Computed values

Within DFT (LDA), rhombohedral Cl6GaRu [R-3] (remark: doubtful: it includes the strain energy of another functional's geometry) is found to have a ΔEf of -0.9 eV/atom.
Within DFT (LDA), trigonal PbSr5Te6 [P-31m] is found to have a ΔEf of -1.6 eV/atom.
Within rVV10, Hf4Se5S3 [Pm] (Pm order with 50% unlike pairs) is found to have a ΔEf of -1.4 eV/atom.
tetragonal Ga2Y [I41/amd] was studied in DFT-PBEsol, where its ΔEf equals -0.7 eV/atom. As measured, Ga2Y (P6/mmm) has a formation enthalpy of -204.3 kJ/mol, or -0.7058 eV/atom (powder, high-temperature direct synthesis calorimetry).
Within MACE-MPA-0 (machine-learned potential), SrZnSi [P-6m2] is found to have a ΔEf of -0.4 eV/atom.
rhombohedral Al3O6Y [R-3] was studied in MS-B86bl, where its ΔEf equals -2.9 eV/atom.
tetragonal AlMo3Pt12 [P4/mmm] was studied in DFT-PBEsol, where its ΔEf equals -0.3 eV/atom.
Hf6CrSn2 [P-62m] was studied in r²SCAN+rVV10, where its ΔEf equals -0.2 eV/atom.
Within MACE-MPA-0 (machine-learned potential), tetragonal Ba3GeTe4 [P4/mmm] is found to have a ΔEf of -1.3 eV/atom.
Within DFT-PBEsol, monoclinic CuTa2W5 [Pm] is found to have a ΔEf of 0.1 eV/atom.
orthorhombic CrN4NbV2 [Cmmm] was studied in DFT-r2SCAN (remark: doubtful), where its ΔEf equals -1.1 eV/atom.
monoclinic GePt5 [C2/m] was studied in DFT-r2SCAN (remark: doubtful: it includes the strain energy of another functional's geometry), where its ΔEf equals -0.1 eV/atom.